DFT results

HSE predicts that In4Al2NAs5 (P3m1) (-3% biaxial strain parallel to (0001), zero out-of-plane strain) has a calculated band gap E_g of 0.00 eV.
OFR2 gives MgCrF6 (R-3) a calculated band gap E_g of 0.34 eV.
HSE predicts that zircon LuVO4 has a calculated band gap E_g of 4.45 eV. Experimentally, it has a band gap of 3.8 eV (single crystal).
HSE predicts that Mg2Pt3Si (R-3m) has a calculated band gap E_g of 0.00 eV.
r²SCAN gives Al6AsN5 (P31m) a calculated band gap E_g of 3.46 eV.
TPSSh gives ordered GeS0.25Te0.75 (R3m) ((0001)-plane biaxial strain: -0.5%) a calculated band gap E_g of 0.67 eV.
GGA-PBEsol gives Sr2Cu3O5 (Immm) ((001)-plane biaxial strain: -2.25%) a calculated band gap E_g of 0.00 eV.
r²SCAN predicts that CoPtSi (P4/nmm) (-1.5% uniaxial deformation along [001]) has a calculated band gap E_g of 0.00 eV.
GGA-PBEsol predicts that Zr2TiCu3 (P4/mmm) has a calculated band gap E_g of 0.00 eV.
DFT-LDA predicts that ilmenite ZnSnO3 (-0.5% uniaxial deformation along [0001]) has a calculated band gap E_g of 1.32 eV. Experimentally, unstrained ZnSnO3 (R-3) has an optical gap of 3.7 eV (at an unstated temperature, by optical absorption).
HSE gives Cd3ZnTe2Se2 (Cm) (P1 order with 50% unlike pairs) a calculated band gap E_g of 1.46 eV.
HSE gives FeCo3Pt4Ni6 (Pm) (remark: doubtful: the cell isn't fully relaxed) a calculated band gap E_g of 0.00 eV.
optB86b-vdW gives W2MoCo2Si4 (P3m1) a calculated band gap E_g of 0.00 eV.
LC-ωPBE gives BaScO6I (P312) (on the lattice of BaGdO6I) a calculated band gap E_g of 9.11 eV.
DFT-LDA gives β-MoSi2 (-1.5% uniaxial deformation along [11-20]) (remark: doubtful: the gap is so narrow that the bands may be crossed or inverted) a calculated band gap E_g of 0.02 eV.
HSE predicts that HfTiGe (P4/nmm) ((110)-plane biaxial strain: +3%) has a calculated band gap E_g of 0.00 eV.
GGA-PBEsol gives MnGeSb2O8 (Cmmm) (remark: not the ground state) a calculated band gap E_g of 0.00 eV.
HSE predicts that K2TaAlO6 (Fm-3m) (-4.5% uniaxial strain along [001]) has a calculated band gap E_g of 0.00 eV.
MS2 gives α-Ta2C (+1.12% shear deformation between [1-100] and [0001]) a calculated band gap E_g of 0.00 eV. Experiment gives unstrained Ta2C (P-3m1) a band gap of 0 eV (a metal, no gap).
DD-r2SCANH gives chlorothiazide form I (C7H6ClN3O4S2) ((001)-plane biaxial strain: +1%) a calculated band gap E_g of 6.22 eV.
HSE predicts that V2PtPdGa2 (P-6m2) (remark: not the ground state; doubtful) has a calculated band gap E_g of 0.00 eV.
GGA-PBEsol predicts that CuCo2GaTe4 (I-42m) (remark: not the ground state; doubtful) has a calculated band gap E_g of 0.00 eV.
r²SCAN gives α-Hf a calculated band gap E_g of 0.00 eV. In the lab, it shows a band gap of 0 eV (hcp, a metal, no gap).
HSE predicts that TiCr5Ga2 (P-4m2) (-1.5% uniaxial deformation along [100]) has a calculated band gap E_g of 0.00 eV.
HSE06+D3(BJ) predicts that H4Hg2P2BrCl (Pmm2) has a calculated band gap E_g of 3.67 eV.
HSE predicts that ordered Mg0.5Cd0.25Zn0.25S (Cm) has a calculated band gap E_g of 3.25 eV.
HSE06+D3(BJ) predicts that C6H2Br2N2O (P212121) (at 4 GPa) has a calculated band gap E_g of 2.49 eV.
HSE gives Zr4MoN3 (P63/mmc) a calculated band gap E_g of 0.00 eV.
SOGGA gives CsRbCu2SbP (P-3m1) a calculated band gap E_g of 0.00 eV.
rVV10 gives Fe7Co3PdNi3 (P4mm) a calculated band gap E_g of 0.00 eV.
PBE0 predicts that RbK2Cu3P2 (R-3m) (+1.5% uniaxial deformation along [11-20]) has a calculated band gap E_g of 2.80 eV.
HSE predicts that B19 MoPt (+1% [100] uniaxial strain, lateral dimensions fixed) has a calculated band gap E_g of 0.00 eV.